{"compound": "MnFeBr4", "system": "isolated sheet, in-plane uniaxial ε = +2%, ⊥ shortest lattice translation", "method": "RPBE", "total magnetic moment per atom [μB per atom]": 1.50}
{"compound": "Mo2ReS5Se", "space_group": "P3m1, trigonal", "method": "DFT-LDA", "total magnetic moment per atom [μB per atom]": 0.05}
{"compound": "Heusler MnCo2Sb", "method": "DFT (PBE)", "total magnetic moment per atom [μB per atom]": 1.51}
{"compound": "CrMoC2", "space_group": "R-3m, rhombohedral", "method": "DFT (PBE)", "total magnetic moment per atom [μB per atom]": 0.43}
{"compound": "VFeZn12", "space_group": "Cmmm, orthorhombic", "method": "DFT (PBE)", "total magnetic moment per atom [μB per atom]": 0.29}
{"compound": "TiCo6Ge3Si3", "space_group": "P3m1", "system": "-3% biaxial strain in the (0001) plane, other dimensions held", "method": "DFT (PBE)", "total magnetic moment per atom [μB per atom]": 0.05}
{"compound": "Fe3AsO7", "space_group": "R3m", "system": "spins alternating (0001) planes", "method": "HSEsol", "total magnetic moment per atom [μB per atom]": 0.00}
{"compound": "Mn3S2Se", "space_group": "I-4m2, tetragonal", "system": "AFM, alternating (100) planes", "method": "DFT (PBE)", "total magnetic moment per atom [μB per atom]": 0.00}
{"compound": "Co5Ni2SiGe3", "space_group": "P-6m2, hexagonal", "system": "under an applied pressure of 6 GPa", "method": "DFT (PBEsol)", "total magnetic moment per atom [μB per atom]": 0.17}
{"compound": "MgCoO2", "space_group": "P4/mmm, tetragonal", "method": "AM05", "total magnetic moment per atom [μB per atom]": 0.39}
{"compound": "TiTaO4", "space_group": "P-42_1m, tetragonal", "system": "(001) plane strained biaxially by -2.25%, remaining dimensions unchanged", "method": "r2SCAN meta-GGA", "total magnetic moment per atom [μB per atom]": 0.17}
{"compound": "TiV3O8", "space_group": "P2/m, monoclinic", "system": "+0.5% (001) biaxial strain", "method": "rSCAN", "total magnetic moment per atom [μB per atom]": 0.25}
{"compound": "Co2NI", "space_group": "P3m1, trigonal", "method": "DFT (PBE)", "remark": "doubtful", "total magnetic moment per atom [μB per atom]": 0.15}
{"compound": "VSSe", "system": "isolated sheet, biaxially strained in plane by +0.5%", "method": "DFT (PBEsol)", "total magnetic moment per atom [μB per atom]": 0.11}
{"compound": "Fe2CoPdNi4", "space_group": "C2/m", "system": "-1.5% uniaxial strain along [010]", "method": "DFT (PBE)", "total magnetic moment per atom [μB per atom]": 1.29}
{"compound": "CrTiCN", "space_group": "R3m, rhombohedral", "method": "revPBE", "total magnetic moment per atom [μB per atom]": 0.55}
{"compound": "Ca2Cu3O4Cl2", "space_group": "I4/mmm, tetragonal", "method": "DFT-LDA", "total magnetic moment per atom [μB per atom]": 0.04}
{"compound": "EuAg4C4", "space_group": "P4_2/n, tetragonal", "method": "PBE+U", "total magnetic moment per atom [μB per atom]": 0.78}
{"compound": "TiBiSc2O6", "space_group": "R32, rhombohedral", "method": "PW91", "total magnetic moment per atom [μB per atom]": 0.07}
{"compound": "alpha-quartz-type FePO4", "space_group": "P3_121, trigonal", "system": "-1.5% (11-20) biaxial strain", "method": "PBE0", "remark": "not the ground state", "total magnetic moment per atom [μB per atom]": 0.83}
{"compound": "GdB12", "space_group": "Fm-3m", "method": "DFT (PBEsol)", "total magnetic moment per atom [μB per atom]": 0.53}
{"compound": "Fe3PdN", "space_group": "Pm-3m, cubic", "system": "using the Fe3NiN cell parameters", "method": "revTPSS", "total magnetic moment per atom [μB per atom]": 1.59}
{"compound": "Hg4Cr2As3I3", "space_group": "Pm, monoclinic", "system": "FM state", "method": "DFT-LDA", "total magnetic moment per atom [μB per atom]": 0.66}
{"compound": "AgVTe2", "space_group": "R-3m", "system": "on the lattice of AgSbTe2", "method": "DFT (PBEsol)", "total magnetic moment per atom [μB per atom]": 0.53}
{"compound": "Ba2ZrVS6", "space_group": "P-3m1", "system": "+1.5% biaxial strain in the (11-20) plane", "method": "DFT (PBE)", "total magnetic moment per atom [μB per atom]": 0.06}
{"compound": "HfTi2VO8", "space_group": "P2, monoclinic", "system": "+1.6% (010) biaxial strain", "method": "r2SCAN meta-GGA", "total magnetic moment per atom [μB per atom]": 0.08}
{"compound": "ScBi2FeO6", "space_group": "R3, rhombohedral", "system": "sheared by +2.25% between the [11-20] and [0001] axes", "method": "revPBE", "remark": "not the ground state", "total magnetic moment per atom [μB per atom]": 0.50}
{"compound": "CoFe2O4", "space_group": "Fd-3m, cubic", "system": "under an applied pressure of 5 GPa", "method": "optB86b-vdW", "total magnetic moment per atom [μB per atom]": 0.71, "experiment": "CoFe2O4 (spinel, Fd-3m) at ambient pressure: saturation moment per atom 0.529 μB"}
{"compound": "FeCoNi", "space_group": "P2/m, monoclinic", "system": "under uniaxial strain of +1.6% in the [001] direction, other dimensions fixed", "method": "WC", "total magnetic moment per atom [μB per atom]": 1.64, "experiment": "unstrained Fe0.3333Co0.3333Ni0.3333 (alloy, Fm-3m): saturation moment per atom 1.7 μB (5 K, SQUID magnetometry)"}
{"compound": "Sr2TiRuO6", "space_group": "P4/mmm", "system": "at 4 GPa", "method": "HSE06 hybrid DFT", "remark": "doubtful", "total magnetic moment per atom [μB per atom]": 0.20}
{"compound": "rhombohedral FeF3", "space_group": "R-3c", "method": "DFT (PBEsol)", "remark": "not the ground state", "total magnetic moment per atom [μB per atom]": 1.25}
{"compound": "Sr3Ru2SnO9", "space_group": "Cmmm, orthorhombic", "system": "(001) plane strained biaxially by +1.5%, remaining dimensions unchanged", "method": "DFT (PBE)", "total magnetic moment per atom [μB per atom]": 0.28}